When orthorhombic ordered Hf0.6Zr0.4N (010) in Immm, no. 71 (9.0 Å thick film) is calculated with DFT (PBEsol), the surface energy per unit area is 1.74 J m-2.

We ran PBE+D3 on rhombohedral AlBN2 (11-20) in R3m, no. 160 (8.5 Å thick film) (remark: doubtful: it includes the strain energy of another functional's geometry) and found that its surface energy per unit area is 1.75 J m-2.

When a neutral Te-on-Si antisite in HfSiTe in P4/nmm (24-atom cell, from the pure elements) is calculated with PBE+D3(BJ), the defect formation energy is 1.06 eV.

We ran DFT (PBE) on Ti5Al2C3 in R-3m and found that its unit-cell edge length a is 3.074 Å and its c lattice constant is 48.55 Å. In experiments on it, a = 3.064, c = 48.23 Å (powder, X-ray diffraction).